Q: What does GGA-PBEsol give for zinc-blende ZnS(110) (F-43m) (3.8 Å slab)?
A: The ionization potential is 6.07 eV.
Experimentally, it has an ionisation energy of 7.5 eV ((110) face, photoemission).

Task: estimate the PBE+D3 result for a neutral Se monovacancy (site 1 of 3) in a sheet of ordered GaSe0.875S0.125 (32-atom supercell).
Answer: electron affinity 4.41 eV

Q: What does GGA-PBE give for substitutional Sb on the Te site in ordered CdSe0.5Te0.5 (P3m1) (1/9 substitution)?
A: The lattice constant a is 4.517 Å, the lattice constant c is 7.471 Å, the mean distance from the doped site to its 4 nearest neighbours is 2.782 Å and the change in volume per atom is -0.231 %.

Q: What does GGA-PBE give for NiPdGe2(100) (Pmn21) (5.3 Å slab)?
A: The mean distance to the nearest neighbour is 2.386 Å, the distance between the film's outermost nuclei is 3.562 Å and the shortest distance between two atoms is 2.332 Å.

Task: estimate the PBE+D3(BJ) result for ordered Mg0.5Cd0.5Cl2 (C2/m).
Answer: calculated smallest direct gap 4.109 eV

Q: What does GGA-PBE give for In4Ga2As5Sb (P3m1)?
A: The lattice constant a is 4.325 Å and the lattice constant c is 21.19 Å.

Task: estimate the optB86b-vdW result for full-Heusler LiIrGa2 (remark: doubtful: it includes the strain energy of another functional's geometry).
Answer: formation energy -0.49 eV/atom

Q: What does GGA-PBE give for MoP (P-6m2)?
A: The formation energy is -0.68 eV/atom.

Task: estimate the r²SCAN result for LaThW2B8 (Amm2).
Answer: density of states within about 0.4 eV of the Fermi level 0.236 states/eV per atom and energy of mixing from ThWB4 and LaWB4 in the Cmmm structure -1.364 meV/atom

Q: What does GGA-PBE give for zircon-type HfSiO4?
A: The elastic constant C44 is 105.2 GPa, the Poisson's ratio (Hill average) is 0.291, the longitudinal speed of sound in a polycrystal is 7.203 km/s, the transverse speed of sound in a polycrystal is 3.912 km/s and the elastic Debye temperature is 583.1 K.

Q: What does GGA-PBEsol give for a neutral Al monovacancy in B2 RuAl (32-atom supercell)?
A: The mean outward shift of the defect site's first shell of neighbours is -0.068 Å and the largest shift of a host atom is 0.068 Å.

Task: estimate the MACE-MPA-0 (machine-learned potential) result for La4S5O (Cm).
Answer: lowest optical phonon at the zone centre (negative if imaginary) 56.71 cm⁻¹

Q: What does SevenNet-l3i5 (machine-learned potential) give for neutral Li in an interstitial position in ZnSb2O4 (P42/mbc) (28-atom simulation cell, with respect to the elemental phases)?
A: The formation energy is -0.15 eV.

Task: estimate the MACE-MPA-0 (machine-learned potential) result for Ru2Co5Ge2Si2 (P3m1).
Answer: formation energy -0.18 eV/atom

Task: estimate the GGA-PBEsol result for neutral interstitial P in Al2BP3 (I-4m2) (30-atom simulation cell, with respect to the elemental phases).
Answer: formation energy 0.37 eV

Task: estimate the PBE0@PBE result for Li3Zn2SbO6(010) (C2/m) (4.6 Å slab).
Answer: electron affinity 2.74 eV

Task: estimate the WC result for a film, in (100) orientation, of NaZnSb (thickness ≈ 11 Å, Li substituted for the outermost Na).
Answer: electron affinity 4.06 eV

Q: What does GGA-PBEsol give for the (11-20) surface of Nb2C (P-3m1) (6.2 Å film)?
A: The work function is 3.45 eV.

Task: estimate the GGA-PBE result for Ti2Nb2CN3 (I4/mmm).
Answer: density of states within about 0.4 eV of the Fermi level 0.409 states/eV per atom

Q: What does LDA give for a (001) film of CoPt (about 9 Å thick ({311} on the underlying cubic axes), with Pd for the outermost Pt)?
A: The density of states within about 0.2 eV of the Fermi level is 1.364 states/eV per atom, the spin polarisation near the Fermi level is -72.87 % and the largest spin moment on one atom is 1.887 μB.

Q: What does MACE-MPA-0 (machine-learned potential) give for CdMg2O3 (Cm)?
A: The formation energy is -2.20 eV/atom.

Task: estimate the GGA-PBEsol result for W3Si2Ge4 (Fmm2).
Answer: formation energy -0.14 eV/atom

Q: What does GGA-PBEsol give for CoIr3Ga12 (Amm2)?
A: The formation energy is -0.35 eV/atom.

Task: estimate the optB88-vdW result for Ta2NbC3 (P-62m).
Answer: density of states within about 0.2 eV of the Fermi level 0.593 states/eV per atom